DFT results

## Ca2BiBr (R-3m, No. 166), H_i
the study of a defect (r2SCAN+rVV10, against HSE06's band edges) results
defect formation energy (DFE) with E_F at the center of the band gap, under defect-favoring growth conditions: 0.56 eV
defect formation energy of interstitial hydrogen in the +1 charge state for E_F at the top of the valence band: 0.93 eV

## NaSr3NbO6 (R-3c)
r2SCAN results
formation enthalpy: -2.98 eV atom⁻¹

## scheelite erbium orthovanadate
HSE06 results
remark: 4f levels left out
theoretical minimum vertical gap between the valence and conduction bands: 4.27 eV

## half-Heusler ZrPdPb
r2SCAN+rVV10 results
mass density: 10.19 g cm⁻³
energy relative to competing phases: -89 meV per atom
atomisation energy per atom: 5.14 eV atom⁻¹

## LuMg2 (P4/nmm), pH: 7
a Pourbaix diagram (r2SCAN, with tabulated energies of ions and oxides) results
Gibbs free energy relative to the stable Pourbaix phases at 0 V and pH 7: 4.80 eV atom⁻¹
fraction of non-O, non-H atoms dissolved or released as gas at pH 7 and 0 V: 100 %
Pilling–Bedworth ratio for the O-containing solids formed at pH 7 and 0 V: 0.0

## Mo3O2S6(0001) slab (P321, No. 150)
r2SCAN+D4 results
specific surface energy: 0.10 J/m^2

## CaNd4S5F4 (P4/nmm, No. 129)
r2SCAN results
remark: 4f moments left out
net magnetic moment μ: 0.00 μB per atom

## Na3TaI2F6 (P-1), (10-1) surface
r2SCAN+rVV10 results
specific surface energy: 0.23 J/m^2

## HfNF (Fmmm, No. 69)
r2SCAN results
theoretical band-gap energy: 2.25 eV

## spinel Y2MgTe4
an optimally tuned hybrid (PBE-based) results
tuned short-range exact-exchange admixture: 39.9 %
position variance ⟨r²⟩ − ⟨r⟩² of the tuning Wannier function: 3.17 Å²

## Li4SnS4 (lithium orthothiostannate) (I222, No. 23)
HSE06 results
theoretical band-gap energy: 2.69 eV
experiment: Li4SnS4 (orthorhombic, Pnma): band gap = 3.54 eV

## Ba impurity in Al16Ga20N36
VASP (PBE+U) results
trap energy E_T − E_V: 1.457 eV
log₁₀ of the hole capture rate constant: -11.3 cm³/s
deep-level transient spectroscopy (DLTS) peak temperature: 737 K
radiative electron capture coefficient: 0.130 10⁻¹³ cm³/s

## ThN2H2 (P21/m, No. 11)
r2SCAN+rVV10 results
volume: 12.0 Å3/atom

## HgTh2N2 (I4/mmm)
r2SCAN results
net magnetic moment μ: 0.00 μB per atom

## BaRh2 (P4332, No. 212)
r2SCAN results
theoretical band-gap energy: 0.00 eV
experiment: BaRh2 (C15, Fd-3m): band gap = 0 eV (a metal, no gap)

## K2NiAs2 (Cmcm, No. 63)
r2SCAN results
mass density: 3.61 g cm⁻³
energy relative to competing phases: -26 meV per atom
atomisation energy per atom: 2.95 eV atom⁻¹